Calculated properties

At the GLLB-SC level, MgGeAs2 (space group I-42d) (at 1 GPa) shows a computed band-gap energy of 1.74 eV. According to DFT-PBEsol, monoclinic RhCoRu$_2$Ni$_2$ (space group Cm, No. 8) (at 4 GPa) has a computed band-gap energy of 0.00 eV. At the GW (G₀W₀@HSE06) level, triclinic K$_2$Ga$_2$IBr$_5$ (space group P1, No. 1) shows a computed lowest direct band-gap energy E$_{dir}$ of 2.695 eV. At the vdW-DF-cx level, tetragonal Nb$_5$Te$_2$ (space group I4/mmm, No. 139) (+1% biaxial strain in the (001) plane) shows a N(E) within ~0.2 eV of E$_F$ of 0.850 states/eV per atom. According to PET-MAD-S 1.6 (machine-learned potential), K2CdZnF6 (space group Fm-3m) (on the lattice of Rb2CdZnF6) has a modulus of rigidity (Hill average) of 25.96 GPa, a Young's modulus (Voigt–Reuss–Hill average) of 68.48 GPa, an elastic stiffness constant C$_{11}$ of 115.6 GPa, an elastic stiffness constant C$_{12}$ of 36.81 GPa, an elastic stiffness constant C$_{44}$ of 19.51 GPa and a ν (Hill average) of 0.319. At the HSE06+D3 level, triclinic C$_6$H$_{12}$Te$_2$ (space group P-1, No. 2) (on the lattice of C6H12Se2) shows a computed lowest direct band-gap energy E$_{dir}$ of 1.960 eV. At the SevenNet-0 (machine-learned potential) level, hexagonal HfCuSi (space group P6$_3$/mmc, No. 194) shows a bulk modulus B$_0$ of 136 GPa. When YO2 (P21/c) is measured, the volume is 17.16 Å³/atom (diffraction). At the DFT-r2SCAN level, tetragonal YO$_2$ (space group I4$_1$/amd, No. 141) shows an average volume per atom of 17.6 A^3/atom. At the DFT-PBEsol level, tetragonal CsAgBr$_2$I (space group I4/mmm, No. 139) shows an enthalpy of formation of -1.02 eV per atom. At the DFT-PBEsol level, orthorhombic Pt$_8$GaGe$_2$ (space group Immm, No. 71) shows a Debye temperature from elastic wave velocities of 232.2 K. At the DFT-r2SCAN level, tetragonal NaLiRaSnS$_4$ (space group I-4, No. 82) (on the lattice of NaLiRaSnSe4) shows a median optical transition energy of 6.329 eV. According to DFT-PBEsol, cubic LiLuNiPb (space group F-43m, No. 216) (+1.5% biaxial strain in the (001) plane, other dimensions held) (remark: doubtful: the gap is so narrow that the bands may be inverted) has a m$_e$* of 0.66 m0. At the LAK level, orthorhombic In$_3$Ga$_5$P$_5$As$_3$ (space group Pmm2, No. 25) shows a m$_e$* of 0.12 m0. At the DFT-PBEsol level, trigonal Hf$_3$FeCo$_2$ (space group P-3m1, No. 164) shows a N(E) within ~0.4 eV of E$_F$ of 0.784 states/eV per atom, a spin polarization around the Fermi energy of 9.01 % and a largest atomic spin magnetic moment of 0.835 μ_B. According to DFT-HSE06, orthorhombic CuAlF$_5$ (space group Immm, No. 71) has a total magnetic moment per atom of 0.14 Bohr magnetons per atom. According to DFT-PBEsol, tetragonal Al$_4$NPAs$_2$ (space group P-4m2, No. 115) has a lowest q = 0 optical phonon frequency ν$_{opt}$ (minus sign if imaginary) of 82.86 cm^-1, an optical absorption threshold at 10 per micron of 2.303 eV, an optical reflectivity at a wavelength of 589 nm of 31.68 %, a refractive index at 589 nm of 3.528, an absorption index k at 589 nm of 0.394 and a refractive index at 193 nm of 1.615.